Relaxed structures from a DFT study of Sr on C's site in C (Fd-3m)

They can include metastable forms, forms that only their symmetry keeps from distorting, and reference structures, such as a clean host or a free molecule. Many lattices were held, and may come from another functional.

A supercell with the defect (63 C and 1 Sr atoms, charge +1, net moment 3 μB), relaxed in r2SCAN:
64
Lattice="0 0 7.1222 0 -7.1222 0 7.1222 0 0" pbc="T T T"
Sr 0.443 -6.677 0.445
C 4.004 -6.677 0.445
C 2.266 -4.855 0.422
C 0.443 -3.116 0.445
C 4.004 -3.116 0.445
C 5.743 -1.377 0.422
C 5.743 -4.855 0.468
C 2.266 -1.377 0.468
C 3.117 -5.793 1.329
C 1.328 -4.004 1.329
C 4.862 -3.973 1.335
C 3.147 -2.259 1.335
C 6.681 -2.228 1.329
C 4.892 -0.439 1.329
C 6.389 -5.501 1.622
C 1.62 -0.732 1.622
C 3.989 -4.892 2.23
C 2.228 -3.131 2.23
C 5.78 -3.101 2.23
C 4.019 -1.34 2.23
C 2.266 -6.7 2.267
C 5.743 -6.655 2.267
C 0.421 -4.855 2.267
C 0.466 -1.377 2.267
C 1.328 -5.793 3.118
C 4.862 -5.787 3.149
C 3.111 -4.01 3.113
C 6.675 -3.973 3.149
C 1.333 -2.259 3.149
C 4.898 -2.223 3.113
C 3.147 -0.445 3.149
C 6.681 -0.439 3.118
C 0.443 -6.677 4.006
C 4.004 -6.677 4.006
C 2.228 -4.892 3.991
C 5.78 -4.892 4.021
C 0.443 -3.116 4.006
C 4.004 -3.116 4.006
C 2.228 -1.34 4.021
C 5.78 -1.34 3.991
C 3.147 -5.787 4.863
C 6.681 -5.793 4.894
C 1.333 -3.973 4.863
C 4.898 -4.01 4.9
C 6.675 -2.259 4.863
C 3.111 -2.223 4.9
C 1.328 -0.439 4.894
C 4.862 -0.445 4.863
C 2.266 -6.655 5.745
C 5.743 -6.7 5.745
C 0.466 -4.855 5.745
C 0.421 -1.377 5.745
C 4.019 -4.892 5.782
C 2.228 -3.101 5.782
C 5.78 -3.131 5.782
C 3.989 -1.34 5.782
C 1.62 -5.501 6.391
C 6.389 -0.732 6.39
C 4.892 -5.793 6.683
C 3.147 -3.973 6.677
C 6.681 -4.004 6.683
C 4.862 -2.259 6.677
C 1.328 -2.228 6.683
C 3.117 -0.439 6.683

A supercell with the defect (215 C and 1 Sr atoms, charge +1, net moment 3 μB), relaxed in r2SCAN:
216
Lattice="0 0 10.6834 0 -10.6834 0 10.6834 0 0" pbc="T T T"
C 4.02 -10.241 0.442
C 7.557 -10.239 0.444
C 5.786 -8.455 0.443
C 2.281 -8.403 0.411
C 0.443 -6.665 0.442
C 4.03 -6.654 0.441
C 7.542 -6.653 0.443
C 2.229 -4.897 0.443
C 5.787 -4.897 0.443
C 9.344 -4.895 0.443
C 0.445 -3.126 0.444
C 4.031 -3.142 0.444
C 7.546 -3.138 0.44
C 9.306 -1.376 0.412
C 5.788 -1.34 0.443
Sr 0.542 -10.152 0.531
C 9.286 -8.408 0.46
C 2.278 -1.399 0.461
C 3.131 -9.358 1.325
C 6.668 -9.345 1.337
C 1.325 -7.553 1.324
C 4.899 -7.563 1.333
C 8.403 -7.515 1.341
C 3.12 -5.785 1.333
C 6.665 -5.776 1.335
C 10.232 -5.778 1.338
C 1.338 -4.015 1.338
C 4.907 -4.019 1.335
C 8.451 -4.01 1.334
C 3.17 -2.281 1.342
C 6.674 -2.233 1.334
C 10.239 -2.239 1.327
C 4.906 -0.451 1.338
C 8.443 -0.445 1.328
C 9.911 -9.05 1.632
C 1.639 -0.776 1.639
C 5.786 -10.24 2.228
C 4.007 -8.459 2.224
C 7.537 -8.445 2.238
C 2.225 -6.677 2.224
C 5.782 -6.673 2.228
C 9.332 -6.65 2.237
C 0.444 -4.897 2.228
C 4.011 -4.903 2.228
C 7.562 -4.893 2.228
C 2.239 -3.147 2.238
C 5.791 -3.122 2.228
C 9.346 -3.119 2.225
C 4.035 -1.352 2.237
C 7.564 -1.338 2.225
C 2.281 -10.271 2.28
C 9.286 -10.223 2.275
C 0.412 -8.404 2.278
C 0.461 -1.398 2.276
C 1.325 -9.359 3.129
C 4.899 -9.349 3.119
C 3.113 -7.571 3.112
C 6.663 -7.56 3.123
C 1.334 -5.785 3.119
C 4.895 -5.789 3.117
C 8.448 -5.775 3.123
C 3.124 -4.021 3.123
C 6.677 -4.006 3.117
C 10.236 -4.011 3.12
C 4.909 -2.236 3.123
C 8.457 -2.226 3.113
C 6.672 -0.448 3.12
C 10.243 -0.44 3.128
C 8.403 -9.342 3.168
C 10.225 -7.517 3.166
C 1.342 -2.281 3.169
C 3.168 -0.458 3.168
C 0.443 -10.241 4.018
C 4.03 -10.242 4.029
C 7.542 -10.239 4.03
C 2.225 -8.459 4.006
C 5.782 -8.455 4.01
C 9.332 -8.446 4.033
C 0.442 -6.655 4.028
C 4.005 -6.679 4.004
C 7.561 -6.673 4.01
C 2.229 -4.903 4.01
C 5.786 -4.897 4.007
C 9.343 -4.893 4.01
C 0.445 -3.142 4.03
C 4.011 -3.123 4.01
C 7.567 -3.117 4.006
C 2.238 -1.352 4.034
C 5.791 -1.341 4.011
C 9.346 -1.338 4.007
C 3.12 -9.349 4.898
C 6.665 -9.347 4.906
C 10.232 -9.345 4.905
C 1.334 -7.563 4.898
C 4.895 -7.566 4.894
C 8.448 -7.56 4.908
C 3.117 -5.789 4.894
C 6.674 -5.785 4.898
C 10.235 -5.777 4.906
C 1.336 -4.018 4.907
C 4.899 -4.009 4.898
C 8.455 -4.005 4.896
C 3.124 -2.236 4.909
C 6.679 -2.228 4.897
C 10.237 -2.231 4.901
C 1.339 -0.451 4.905
C 4.907 -0.448 4.906
C 8.452 -0.446 4.9
C 2.229 -10.24 5.785
C 5.787 -10.24 5.786
C 9.344 -10.239 5.787
C 0.444 -8.455 5.785
C 4.011 -8.455 5.78
C 7.562 -8.455 5.79
C 2.229 -6.673 5.78
C 5.786 -6.676 5.785
C 9.343 -6.672 5.79
C 0.444 -4.897 5.786
C 4.008 -4.897 5.785
C 7.565 -4.896 5.787
C 2.229 -3.122 5.79
C 5.788 -3.118 5.787
C 9.344 -3.12 5.785
C 0.444 -1.34 5.787
C 4.012 -1.341 5.79
C 7.564 -1.34 5.785
C 1.338 -9.345 6.667
C 4.907 -9.347 6.664
C 8.451 -9.348 6.673
C 3.124 -7.56 6.662
C 6.677 -7.565 6.676
C 10.236 -7.562 6.672
C 1.336 -5.776 6.664
C 4.899 -5.785 6.674
C 8.455 -5.786 6.678
C 3.118 -4.006 6.677
C 6.676 -4.007 6.676
C 10.237 -4.015 6.668
C 1.335 -2.232 6.674
C 4.897 -2.228 6.678
C 8.453 -2.23 6.671
C 3.121 -0.448 6.672
C 6.668 -0.446 6.667
C 10.234 -0.449 6.671
C 4.031 -10.239 7.54
C 7.546 -10.242 7.545
C 2.239 -8.445 7.536
C 0.445 -6.652 7.541
C 0.441 -3.137 7.546
C 0.445 -10.239 7.556
C 5.791 -8.455 7.56
C 9.346 -8.458 7.563
C 4.011 -6.672 7.56
C 7.567 -6.677 7.566
C 2.229 -4.892 7.561
C 5.788 -4.896 7.564
C 9.344 -4.898 7.563
C 4.007 -3.117 7.566
C 7.565 -3.119 7.564
C 2.225 -1.337 7.564
C 5.786 -1.34 7.563
C 9.34 -1.344 7.551
C 10.239 -9.355 8.444
C 3.17 -9.341 8.401
C 6.674 -9.348 8.45
C 4.909 -7.559 8.447
C 1.342 -7.514 8.402
C 3.124 -5.774 8.447
C 10.24 -2.264 8.419
C 1.328 -0.443 8.444
C 8.418 -0.443 8.417
C 8.457 -7.57 8.457
C 6.679 -5.786 8.454
C 10.237 -5.782 8.451
C 1.335 -4.009 8.45
C 4.897 -4.005 8.454
C 8.453 -4.012 8.452
C 3.114 -2.226 8.457
C 6.671 -2.23 8.452
C 4.901 -0.446 8.451
C 9.306 -10.271 9.306
C 2.278 -10.222 9.284
C 5.788 -10.239 9.342
C 7.564 -8.458 9.345
C 0.461 -8.406 9.285
C 4.035 -8.445 9.331
C 5.791 -6.672 9.342
C 9.346 -6.676 9.344
C 2.238 -6.649 9.331
C 0.444 -4.895 9.343
C 4.012 -4.893 9.342
C 7.564 -4.898 9.343
C 2.225 -3.119 9.345
C 5.786 -3.12 9.343
C 9.34 -3.132 9.339
C 0.412 -1.374 9.308
C 4.008 -1.338 9.345
C 7.551 -1.344 9.339
C 1.639 -9.044 9.906
C 10.024 -0.653 10.03
C 8.443 -9.355 10.238
C 4.906 -9.345 10.231
C 6.672 -7.562 10.235
C 10.243 -7.555 10.242
C 3.168 -7.515 10.224
C 1.339 -5.778 10.231
C 4.907 -5.776 10.235
C 8.452 -5.782 10.236
C 3.121 -4.011 10.235
C 6.668 -4.016 10.237
C 10.234 -4.012 10.234
C 8.418 -2.266 10.24
C 1.328 -2.239 10.24
C 4.901 -2.232 10.236
C 3.129 -0.44 10.243
C 6.671 -0.45 10.233

A supercell with the defect (63 C and 1 Sr atoms, charge +1, net moment 3 μB), relaxed in HSE06 with r2SCAN's correction to the forces for the k-mesh:
64
Lattice="0 0 7.0868 0 -7.0868 0 7.0868 0 0" pbc="T T T"
Sr 0.452 -6.651 0.434
C 3.989 -6.644 0.441
C 2.26 -4.829 0.422
C 0.445 -3.101 0.441
C 3.989 -3.101 0.441
C 5.717 -1.372 0.422
C 5.72 -4.832 0.459
C 2.259 -1.371 0.461
C 3.104 -5.762 1.323
C 1.324 -3.982 1.323
C 4.841 -3.953 1.328
C 3.133 -2.245 1.329
C 6.65 -2.216 1.323
C 4.87 -0.436 1.323
C 6.363 -5.475 1.609
C 1.616 -0.728 1.617
C 3.975 -4.868 2.216
C 2.221 -3.114 2.217
C 5.756 -3.088 2.216
C 4.002 -1.333 2.217
C 2.26 -6.663 2.256
C 5.72 -6.625 2.253
C 0.426 -4.832 2.253
C 0.464 -1.372 2.256
C 1.324 -5.762 3.102
C 4.841 -5.756 3.131
C 3.099 -3.988 3.097
C 6.644 -3.953 3.131
C 1.329 -2.246 3.133
C 4.875 -2.211 3.097
C 3.134 -0.442 3.133
C 6.65 -0.436 3.102
C 0.445 -6.644 3.984
C 3.989 -6.643 3.984
C 2.221 -4.867 3.97
C 5.756 -4.868 3.997
C 0.445 -3.101 3.984
C 3.988 -3.101 3.984
C 2.221 -1.333 3.998
C 5.755 -1.333 3.97
C 3.133 -5.755 4.839
C 1.329 -3.952 4.839
C 6.643 -2.246 4.839
C 4.84 -0.442 4.839
C 6.65 -5.762 4.868
C 4.875 -3.988 4.874
C 3.098 -2.21 4.874
C 1.323 -0.435 4.869
C 5.717 -6.663 5.713
C 2.259 -6.623 5.714
C 0.464 -4.829 5.713
C 0.425 -1.371 5.714
C 4.002 -4.867 5.751
C 2.221 -3.086 5.752
C 5.755 -3.114 5.751
C 3.974 -1.333 5.752
C 1.616 -5.468 6.357
C 6.355 -0.728 6.356
C 4.87 -5.762 6.648
C 3.134 -3.952 6.643
C 6.65 -3.982 6.648
C 1.323 -2.215 6.649
C 4.84 -2.246 6.643
C 3.103 -0.435 6.649

A supercell with the defect (63 C and 1 Sr atoms, charge +1, net moment 3 μB), relaxed in PBEsol with r2SCAN's correction to the forces for the k-mesh:
64
Lattice="0 0 7.1099 0 -7.1099 0 7.1099 0 0" pbc="T T T"
Sr 0.447 -6.667 0.441
C 4.002 -6.666 0.442
C 2.265 -4.847 0.423
C 0.447 -3.111 0.442
C 4.001 -3.111 0.442
C 5.738 -1.375 0.423
C 5.739 -4.848 0.462
C 2.265 -1.375 0.461
C 3.114 -5.781 1.327
C 1.328 -3.995 1.327
C 4.856 -3.965 1.334
C 3.144 -2.253 1.334
C 6.672 -2.223 1.327
C 4.886 -0.437 1.327
C 6.379 -5.488 1.62
C 1.623 -0.732 1.621
C 3.987 -4.884 2.224
C 2.228 -3.125 2.224
C 5.774 -3.096 2.224
C 4.016 -1.338 2.224
C 2.266 -6.684 2.26
C 5.739 -6.645 2.26
C 0.426 -4.848 2.26
C 0.465 -1.375 2.26
C 1.328 -5.781 3.112
C 4.856 -5.773 3.142
C 3.108 -4 3.107
C 6.664 -3.965 3.142
C 1.335 -2.253 3.142
C 4.891 -2.217 3.107
C 3.144 -0.444 3.142
C 6.671 -0.437 3.112
C 0.447 -6.666 3.997
C 4.001 -6.666 3.997
C 2.228 -4.884 3.983
C 5.774 -4.884 4.011
C 0.447 -3.111 3.997
C 4.002 -3.111 3.997
C 2.229 -1.338 4.011
C 5.774 -1.338 3.983
C 3.144 -5.774 4.855
C 6.672 -5.781 4.885
C 1.335 -3.965 4.855
C 4.891 -4 4.89
C 6.665 -2.253 4.855
C 3.109 -2.218 4.89
C 1.328 -0.437 4.884
C 4.856 -0.444 4.855
C 5.738 -6.684 5.733
C 2.265 -6.647 5.733
C 0.465 -4.847 5.733
C 0.428 -1.375 5.733
C 4.016 -4.884 5.77
C 2.229 -3.097 5.77
C 5.774 -3.125 5.77
C 3.988 -1.338 5.77
C 1.623 -5.487 6.376
C 6.378 -0.732 6.375
C 4.886 -5.781 6.67
C 3.144 -3.965 6.663
C 6.671 -3.995 6.67
C 4.856 -2.253 6.663
C 1.328 -2.223 6.67
C 3.114 -0.437 6.67
